First-principles data

LDA predicts that VSn2PtS8 (P-3m1) (spins ferromagnetic) has a maximum site-projected spin moment of 1.037 μ_B. PBEsol gives orthorhombic MnCa2O3 (Immm) (under uniaxial strain of +2.4% in the [010] direction) a maximum site-projected spin moment of 4.087 μ_B, a ΔE vs. the undeformed cell of 3.780 meV per atom and a uniaxial tensile stress (negative in compression) of 3.932 GPa. r2SCAN+D3(BJ) predicts that triclinic FeAuFBr3 (P1) has a maximum site-projected spin moment of 3.877 μ_B. PBE0-1/3 predicts that monoclinic CrBr2 (C2/m) has a maximum site-projected spin moment of 3.735 μ_B. In the lab, unstrained MoNiO4 (C2/m) shows an ordered moment of 1.62 μB (for Ni, 1.5 K, neutron powder diffraction). PBEsol+U gives wolframite-type MoNiO4 (P2/c) (-3% equibiaxial strain in (001)) a maximum site-projected spin moment of 1.759 μ_B. N12 gives SrFe2O6 (P63/mcm) (on the lattice of SrRu2O6) a maximum site-projected spin moment of 2.064 μ_B. r2SCAN gives Mg2CuAs2O8 (P-1) a maximum site-projected spin moment of 0.672 μ_B. r2SCAN+rVV10 predicts that tetragonal NiSr2SO6 (I4/m) has a maximum site-projected spin moment of 1.711 μ_B. HSE06+D3(BJ) gives FeCl4 (I-42m) a maximum site-projected spin moment of 3.742 μ_B. Hartree-Fock predicts that Sc3FeO6 (Cmc21) (spins alternating (001) planes) has a maximum site-projected spin moment of 4.556 μ_B. mBJ predicts that trigonal AlNiTlF6 (P312) (+2.4% equibiaxial strain in (0001)) has a maximum site-projected spin moment of 1.878 μ_B. HSE06 gives CrAs2Se6 (R3) (+2.4% biaxial strain in the (0001) plane, other dimensions held) a maximum site-projected spin moment of 3.010 μ_B. PBEsol gives cubic FeV3 (Pm-3n) (cell parameters taken from V3Rh) a maximum site-projected spin moment of 0.000 μ_B. HSE12s gives hexagonal Mn4BaO7 (P63/m) (remark: not the ground state) a maximum site-projected spin moment of 4.144 μ_B. HSE06 gives monoclinic IrTiHf2O8 (C2/m) (-1.5% equibiaxial strain in (001)) a maximum site-projected spin moment of 0.724 μ_B. r2SCAN gives cubic UNaK2Cl6 (Fm-3m) a maximum site-projected spin moment of 2.901 μ_B. HISS gives VSe (P63/mmc) (-2.4% biaxial strain in the (10-10) plane) (remark: not the ground state) a maximum site-projected spin moment of 2.734 μ_B. PBEsol+SOC gives hexagonal Zn3Pt2Er (P6/mmm) a maximum site-projected spin moment of 2.390 μ_B and a maximum absolute local orbital moment of 3.922 μ_B. HSE12s predicts that cubic Ti2V2O7 (Fd-3m) (cell parameters taken from Al2Ti2O7) has a maximum site-projected spin moment of 1.924 μ_B. HISS predicts that monoclinic HfCrNaTe4 (Cm) (FM state) has a maximum site-projected spin moment of 3.518 μ_B. PBEsol predicts that BaLa2FeS5 (I4/mcm) (spins alternating (101) planes) has a maximum site-projected spin moment of 2.925 μ_B and a relative energy vs. the run started from ferromagnetic order of 158.5 meV per Fe atom. PBEsol gives scheelite-type SmAsO4 ((001) biaxial strain, ε∥ = +1.6%, ε⊥ = 0) a maximum site-projected spin moment of 4.988 μ_B, a ΔE vs. the undeformed cell of 6.296 meV per atom and an average in-plane normal stress (+ tensile, − compressive) of 4.953 GPa. PBE+U gives orthorhombic FeMnK2F7 (Imma) a maximum site-projected spin moment of 4.660 μ_B. HSE06 predicts that tetragonal FeLuNO (P4/mmm) (parallel spins) has a maximum site-projected spin moment of 3.418 μ_B.